Task: estimate the PET-OMat-S (machine-learned potential) result for monoclinic Ga4Ni3 (C2/m).
Answer: bulk elastic modulus 100 GPa

Q: What does PET-OMat-S (machine-learned potential) give for monoclinic Ge2Si6TaTi2Zr (C2)?
A: The bulk elastic modulus is 135 GPa.

Q: What does PET-OMat-S+D3(BJ) (machine-learned potential) give for Y2Sc3N5 (R-3m)?
A: The bulk elastic modulus is 182 GPa.

Task: estimate the SevenNet-0+D3(BJ) (machine-learned potential) result for BaSr2MgGe2O8 (P-3m1).
Answer: bulk elastic modulus 95 GPa

Task: estimate the MACE-MPA-0 (machine-learned potential) result for tetragonal BrClK2 (P4/mmm).
Answer: bulk elastic modulus 16 GPa

Q: What does SevenNet-l3i5 (machine-learned potential) give for tetragonal CdCuO2 (P-4m2)?
A: The bulk elastic modulus is 82 GPa.

Q: What does PET-OMAD-S (machine-learned potential) give for Zr2Ti4NbN7 (R-3m)?
A: The bulk elastic modulus is 258 GPa.

Task: estimate the DFT (PBEsol) result for tetragonal InN2Sc (P4/mmm).
Answer: bulk elastic modulus 194 GPa

Task: estimate the SevenNet-0 (machine-learned potential) result for rock-salt IK.
Answer: bulk elastic modulus 11 GPa
In experiments on it, the bulk modulus is 11.7 GPa (rocksalt, 293 K).

Q: What does DFT (PBEsol) give for AlBa2NbO6 (P4/mmm)?
A: The bulk elastic modulus is 169 GPa.

Q: What does PET-MAD-S 1.6 (machine-learned potential) give for OsSe2 (Pnnm)?
A: The bulk elastic modulus is 166 GPa.

Task: estimate the SevenNet-0 (machine-learned potential) result for orthorhombic F4FeNi (Cmmm).
Answer: bulk elastic modulus 112 GPa

Task: estimate the DFT (r2SCAN) result for TiSF2 (P4/mmm).
Answer: bulk elastic modulus 105 GPa

Q: What does DFT (PBEsol) give for Ba2BiNbO6 (P4/mmm)?
A: The bulk elastic modulus is 121 GPa.

Q: What does PET-MAD-S 1.6 (machine-learned potential) give for orthorhombic Hg3SeTe2 (Imm2)?
A: The bulk elastic modulus is 41 GPa.

Q: What does MACE-MPA-0+D3(BJ) (machine-learned potential) give for monoclinic AlHf2O7Sc (C2)?
A: The bulk elastic modulus is 149 GPa.

Task: estimate the MACE-MPA-0 (machine-learned potential) result for orthorhombic La2Na2OSb2 (Imm2).
Answer: bulk elastic modulus 48 GPa

Q: What does SevenNet-0 (machine-learned potential) give for tetragonal AlBa2O6Ta (P4/mmm)?
A: The bulk elastic modulus is 149 GPa.

Q: What does DFT (PBEsol) give for tetragonal O2Zr (I4/m)?
A: The bulk elastic modulus is 105 GPa.
When O2Zr (phase not stated) is measured, the bulk modulus is 212 GPa.

Q: What does PET-OMat-S (machine-learned potential) give for cubic AgAl2Ti (Fm-3m)?
A: The bulk elastic modulus is 98 GPa.

Q: What does vdW-DF-C09 give for SnMoS4 (P-6m2)?
A: The bulk elastic modulus is 58 GPa.

Q: What does PET-OMat-S (machine-learned potential) give for FePt2Ni5 (P4/mmm)?
A: The bulk elastic modulus is 131 GPa.

Task: estimate the PET-OMAD-S (machine-learned potential) result for wurtzite MgTe.
Answer: bulk elastic modulus 36 GPa

Q: What does EAM (force field) give for NiPt (Pm-3m) (at 1.5 GPa)?
A: The bulk elastic modulus is 217 GPa.

Task: estimate the PET-OMAD-S+D3(BJ) (machine-learned potential) result for trigonal Ga4SeTe3 (P3m1).
Answer: bulk elastic modulus 36 GPa

Q: What does PET-OMAD-S (machine-learned potential) give for rhombohedral B2NP (R3m)?
A: The bulk elastic modulus is 220 GPa.

Q: What does DFT (r2SCAN) give for tetragonal Cd3SSe2 (I-4m2)?
A: The bulk elastic modulus is 55 GPa.

Q: What does PET-MAD-S 1.6 (machine-learned potential) give for trigonal C3Ge2Si4Sn (P3m1)?
A: The bulk elastic modulus is 119 GPa.

Q: What does DFT (PBE) give for monoclinic In2N5Sc3 (C2/m)?
A: The bulk elastic modulus is 181 GPa.

Q: What does MACE-MPA-0 (machine-learned potential) give for HfTaMoC3 (P-3m1) (P-3m1 order with 33% unlike pairs)?
A: The bulk elastic modulus is 330 GPa.

Q: What does DFT (PBEsol) give for orthorhombic Ag5Cl3I2 (Immm)?
A: The bulk elastic modulus is 52 GPa.

Task: estimate the CHGNet 0.3.0 (machine-learned potential) result for wurtzite AsGa.
Answer: bulk elastic modulus 26 GPa
In the lab, AsGa (F-43m) shows a bulk modulus of 74.8 GPa.